Simulation summary

BaAu₂ (P6/mmm) (on the lattice of BaCu2) was studied in PET-OMat-S (machine-learned potential) (remark: without LO-TO splitting), where its ω_max(Γ) equals 206 cm⁻¹.
Within LDA+SOC, LaPdZnGe2 (I-4m2) (+1% biaxial strain in the (110) plane) is found to have a calculated bandgap energy of 0.00 eV.
CaMgSi₂Al (I4̄m2) was studied in MACE-MPA-0 (machine-learned potential), where its cell volume per atom equals 20.0 Å³/atom.
Ti₂Sn (P6₃/mmc) (-1.5% biaxial strain in the (0001) plane) was studied in r2SCAN meta-GGA (remark: without LO-TO splitting), where its ω_max(Γ) equals 285 cm⁻¹.
Within HSE06 hybrid DFT, Ti4IrPt3Ge4 (P-43m) is found to have a calculated bandgap energy of 0.00 eV.
CoPtSi (F4̄3m) (on the lattice of IrPtSi) was studied in DFT (PBEsol), where its lowest ω_opt(Γ) (< 0 if imaginary) equals 188.2 cm⁻¹.
Within HSE06 hybrid DFT, RbKBr₂ (Fm3̄m) is found to have a calculated bandgap energy of 5.11 eV.
BiPSe3 (R3m) (at 3 GPa) was studied in PET-OMat-S+D3(BJ) (machine-learned potential) (remark: without LO-TO splitting), where its ω_max(Γ) equals 317 cm⁻¹.
Cd₄Bi₂O (I4/mmm) was studied in r2SCAN meta-GGA, where its lowest ω_opt(Γ) (< 0 if imaginary) equals -34.57 cm⁻¹.
Al₄PAsSb₂ (Pmm2) was studied in PBEsol+D4+SOC, where its lowest ω_opt(Γ) (< 0 if imaginary) equals 52.08 cm⁻¹.
Sn₂Pb₃Se₂Te₃ (R3m) was studied in SG4 (remark: doubtful: the gap is so narrow that the bands may be crossed or inverted), where its calculated bandgap energy equals 0.07 eV.
Within r2SCAN meta-GGA, rock-salt TaC (Fm-3m) (-0.8% biaxial strain in the (110) plane) (remark: doubtful) is found to have an intrinsic resistivity at 300 K of 18.5 μΩ-cm. In experiments on unstrained TaC (fcc, Fm-3m), the resistivity is 30 μΩ cm (pyrolytic deposit).
HfZr₅C₃N₃ (P3m1) was studied in DFT (PBEsol), where its cell volume per atom equals 12.2 Å³/atom.
Sr₅LaMg₂Ag₄ (I4/mmm) was studied in SevenNet-l3i5 (machine-learned potential) (remark: without LO-TO splitting), where its ω_max(Γ) equals 144 cm⁻¹.
In₃Al₂P₂Sb₃ (R3m) (-1.5% biaxial strain in the (0001) plane) was studied in SevenNet-0 (machine-learned potential) (remark: without LO-TO splitting), where its ω_max(Γ) equals 412 cm⁻¹.
Within DFT (PBEsol), ScRhCu₂ (P4/mmm) is found to have a cell volume per atom of 13.7 Å³/atom.
Ti2Pd3 (C2/m) was studied in r2SCAN meta-GGA, where its formation energy per atom equals -0.59 eV atom⁻¹.
Within MS-PBEl, VFeSb (P6₃/mmc) (+3% uniaxial strain along [1-100]) (remark: doubtful) is found to have a total magnetic moment per atom of 0.52 μ_B/atom.
Within HISS, fergusonite lanthanum niobate is found to have a calculated bandgap energy of 5.93 eV. In the lab, it shows a band gap of 4.35 eV (monoclinic fergusonite, powder, UV-vis diffuse reflectance).
Within HISS, ScGeIO₆ (P312) is found to have a calculated E_g^dir of 3.601 eV.
Sc2ZnGeO6 (R3) was studied in SevenNet-l3i5 (machine-learned potential) (remark: without LO-TO splitting), where its ω_max(Γ) equals 642 cm⁻¹.
Sc₂AlN₃ (I4/mmm) (at 3 GPa) was studied in DFT (PBEsol), where its cell volume per atom equals 10.2 Å³/atom.
Ni₂CuAl (P4/mmm) was studied in r2SCAN+rVV10, where its density of states within about 0.2 eV of the Fermi energy equals 0.251 states/eV per atom, its mean Fermi speed equals 4.623 10⁵ m/s, its direction-averaged Drude plasma frequency equals 4.034 eV, its bare in-plane plasma frequency ω_p,ab equals 3.463 eV, its Drude ħω_p (c-axis component) equals 4.982 eV and its direction-averaged ρλ equals 18.42 10⁻¹⁶ Ω m².
Zn2LaSi2 (P4/mmm) was studied in HSE06 hybrid DFT, where its density of states within about 0.2 eV of the Fermi energy equals 0.262 states/eV per atom.
InAlTe₃ (R32) was studied in DFT (PBEsol), where its lowest ω_opt(Γ) (< 0 if imaginary) equals 42.21 cm⁻¹.
Within HSE06 hybrid DFT, Pb₃Sn₂S₃Se₂ (R3m) (at 1 GPa) is found to have a cell volume per atom of 26.4 Å³/atom.
Ag₂MgGeSeTe₃ (Cm) was studied in DFT (PBEsol), where its cell volume per atom equals 29.5 Å³/atom.
Within DFT (PBEsol), Pb₃SnTe₄ (C2/m) is found to have an arithmetic mean of the Voigt and Reuss shear moduli of 28.23 GPa, a polycrystalline Young's modulus (Hill) of 70.10 GPa, a Poisson's ratio (Hill) of 0.242, a longitudinal acoustic velocity (polycrystalline average) of 3.238 km/s and a v_t (polycrystal) of 1.890 km/s.
Sr₂LuFeO₆ (Fm3̄m) was studied in HSEsol (remark: not the ground state), where its calculated bandgap energy equals 2.14 eV.
γ-TaNO was studied in r2SCAN meta-GGA (remark: without LO-TO splitting), where its ω_max(Γ) equals 966 cm⁻¹. As measured, TaNO (P21/c) has a highest zone-centre phonon of 835 cm⁻¹ (powder, Raman at ambient conditions).
Within DFT (PBEsol), Fe2NiZnN (P4/mmm) is found to have a cell volume per atom of 10.3 Å³/atom.
Hf₂TiSe₆ (P3̄m1) was studied in rVV10, where its elastic modulus C44 equals 11.85 GPa and its Poisson's ratio (Hill) equals 0.238.